Computed values

- Pb2AlTaO6 (Fm-3m): PBEsol mean atomic volume 12.0 Å³/atom
- BiSbTe₃ (#10), atomically thin sheet, 2-layer slab: PBE IP 4.80 eV
- zinc orthostannate (#55): MACE-MPA-0 (machine-learned potential) Hill-averaged shear modulus G_H 57.01 GPa, Young's modulus (Voigt–Reuss–Hill average) 151.6 GPa
- α-Ga2O3 (R-3c): r2SCAN+D3(BJ) electron effective mass m* 0.24 m_e [expt.: Ga2O3 (alpha (corundum, rhombohedral), R-3c): electron mass 0.316 m_e (film, along c, infrared ellipsometry)]
- MoCrCN(11-20) (#187), 5.5 Å thick film: PBEsol (remark: doubtful) work function φ 4.23 eV
- MoTaS₂Se₂ (#6), atomically thin sheet, 1-layer: PBE+D3(BJ) average DOS within approximately ±0.2 eV of the Fermi level 0.609 states/eV per atom
- ordered Ge₁.₅Sn₁.₅N₄ (#6): MACE-MPA-0 (machine-learned potential) Hill-averaged shear modulus G_H 43.76 GPa, Young's modulus (Voigt–Reuss–Hill average) 119.4 GPa, ω_max(Γ) of the simulation cell 768.2 1/cm
- NbBiSe₄, atomically thin sheet: LDA calculated band gap 0.00 eV
- Zn₃O₂S(1 0 0) (#44), 3.5 Å thick film: HSE06@PBE calculated band gap 4.08 eV
- sodium sulfate-V(0 1 0), 9.8 Å thick film: LDA calculated min. direct gap 4.370 eV
- ordered Mg₀.₇₅Zn₀.₂₅Ge₀.₅Si₀.₅N₂ (#1): LDA formation energy -1.12 eV atom⁻¹
- silver(1 1 1), 7.0 Å thick film: PBEsol γ_surf 0.96 J m⁻² [expt.: Ag (Fm-3m): mean surface energy 1.14 J/m² (crystal-vapor)]
- Co2AsI (P-6m2), (11-20) surface, 5.4 Å film: BLYP (remark: doubtful: it includes the strain energy of another functional's geometry) γ_surf -0.04 J m⁻²
- Sn2SSe3 (P3m1), N substituting for S, 1 in 4: HSE06 (remark: doubtful) calculated width of the largest electronic gap close to E_F 0.366 eV
- ordered Ba₀.₅Sr₁.₅In₂O₅ (#1): PBE formation energy -2.09 eV atom⁻¹
- ordered Hf₀.₅Ti₀.₅O₂(0 0 1) (#13), 7.7 Å thick film: r²SCAN calculated band gap 2.74 eV [expt.: Hf0.5Ti0.5O2 (orthorhombic, Pbcn): optical gap 3.42 eV (nanostructure, nanocrystalline sputtered film, allowed indirect transition, optical transmission)]
- ordered Sn₀.₂Ge₀.₈Te (#8): r²SCAN lattice constant a 7.354 Å, b 21.26 Å, c 4.440 Å, β angle of the conventional unit cell 123.1 degrees
- LaSO(1 1 0) (#64), 10.7 Å thick film: BLYP+D3(BJ) electron affinity (EA) 1.23 eV
- IrSbS(1 0 0) (#31), 7.7 Å thick film: HSE06 (remark: doubtful: the step to a band edge, which was taken from another method's bands, may not hold here) IP 5.20 eV
- ordered Ge₀.₅Si₀.₅O₂ (#4), V_{Ge}⁰, 24 atoms per supercell: HSE06@PBE calculated E_LUMO − E_HOMO 2.461 eV, net spin magnetisation per cell 4 μB, largest local spin magnetic moment μ_spin 0.581 μB
- lanthanum trihydride (#225): PBE (remark: doubtful: it includes the strain energy of another functional's geometry) formation energy -0.49 eV atom⁻¹
- Bi7As (R3m): r2SCAN+D3(BJ) ΔH_mix from the R-3m end members Bi and As 19.67 meV atom⁻¹
- palladium monosilicide(0 0 1) (#129), 15.1 Å thick film: PBE work function φ 4.17 eV
- cadmium hafnate (#161): r2SCANh calculated min. direct gap 3.964 eV